Simulation summary

| Formula | Symmetry | System | observed | Method | Volume [Å³ per atom] |
|---|---|---|---|---|---|
| 2H-SiC | P6_3mc, No. 186 | -0.75% biaxial strain in the (0001) plane | unstrained SiC (P63mc): volume 10.34 Å³/atom (diffraction) | LDA | 10 |